Computed values

| formula | symmetry | case | lab value | theory | remark | result |
|---|---|---|---|---|---|---|
| rock-salt CsF | - | - | a = 6.014 Å (NaCl structure, 298 K) | DFT-LDA | - | length of lattice vector a 5.812 angstrom |
| monoclinic WO2 | P21/c | - | - | SCAN | - | spin contribution to the W magnetic moment 0.00 μ_B |
| delafossite PdCoO2 | - | - | - | HSE06+D3 | - | shear modulus of a randomly oriented polycrystal 107 GPa; isotropic modulus of elasticity E 279 GPa; isotropic Poisson ratio ν 0.312; C11 378 GPa; C12 141 GPa; C13 143 GPa |
| K3B6O10Br | R3m | - | volume = 13.12 Å³/atom (296 K, diffraction) | PBE0 | - | volume per atom 13 Å3/atom |
| PbAlO(BO3) | Pnma | - | - | r²SCAN+D4 | - | bulk modulus K 91 GPa |
| HoPO4 | I4_1/amd | - | volume = 11.86 Å³/atom (diffraction) | revPBE+D3 | - | volume per atom 12 Å3/atom |
| perovskite MnTbO3 | - | - | static permittivity = 16.27 (single crystal, along a, 300 K, infrared reflectivity) | PBE0 | - | static dielectric constant κ 17 |
| B2 ScCu | Pm-3m | - | - | r2SCAN meta-GGA | - | heat of formation -0.3 eV atom⁻¹ |
| RhAs3 | Im-3 | - | - | r²SCAN0 | - | heat of formation -0.7 eV atom⁻¹ |
| Be2SiO4 | R-3 | - | formation enthalpy = -2145.6 kJ/mol (298 K) | LAK | - | heat of formation -3.0 eV atom⁻¹ |
| Cu2Cs3I5 | Pnma | - | a = 10.147, b = 11.675, c = 14.386 Å (diffraction, on the paper's own axes) | rVV10 | - | length of lattice vector a 10.149 angstrom; unit-cell parameter b 11.629 angstrom; cell parameter along the c axis 14.182 angstrom |
| orthorhombic KCN | Pmmn | - | - | vdW-DF-cx | - | volume per atom 23 Å3/atom |
| Ba2BiInS5 | Cmc21 | - | a = 4.253, b = 18.252, c = 12.685 Å (293 K, diffraction, on the paper's own axes) | DFT (PBE) | - | length of lattice vector a 4.201 angstrom; unit-cell parameter b 18.615 angstrom; cell parameter along the c axis 12.952 angstrom |
| PbAg7P3S12 | P2_1/c | - | - | rVV10 | - | length of lattice vector a 10.979 angstrom; unit-cell parameter b 9.925 angstrom; cell parameter along the c axis 21.492 angstrom; crystallographic angle β 119.10 degrees |
| Mn2BaSb2 | I4/mmm | - | band gap = 0.41 eV (tetragonal ThCr2Si2-type, four-probe electrical resistivity) | HSE06 hybrid DFT | - | calculated band gap 0.8 eV |
| hexagonal Na3Sb | - | - | volume = 29.48 Å³/atom (diffraction) | r²SCANh | - | volume per atom 29 Å3/atom |
| L12 IrMn3 | - | - | a = 3.77 Å | PBE+D3 | - | length of lattice vector a 3.648 angstrom |
| YTe3 | Cmcm | - | - | RPBE | it relaxed far from the starting structure | length of lattice vector a 4.416 angstrom; unit-cell parameter b 30.499 angstrom; cell parameter along the c axis 4.341 angstrom |
| Cs2Ba3P4O14 | P2_12_12_1 | single point on the r2SCAN geometry | - | HISS | - | calculated smallest direct gap 7.50 eV |
| CdTe | - | - | a = 6.477 Å | PBE+D3 | - | length of lattice vector a 6.517 angstrom |
| CsTi3Bi5 | P6/mmm | - | - | DFT (PBE) | - | volume per atom 33 Å3/atom |
| rock-salt SrO | Fm-3m | - | a = 5.144 Å (rock-salt) | SCAN | - | length of lattice vector a 5.142 angstrom |
| B11 AgZr | P4/nmm | - | volume = 19.85 Å³/atom (diffraction) | optB88-vdW | - | volume per atom 20 Å3/atom |
| AlN | - | - | zone-centre TO phonon = 667 cm⁻¹ (wurtzite, E1, Raman scattering) | r²SCAN+D3 | the highest polar mode's | TO phonon frequency at Γ 686 cm^-1 |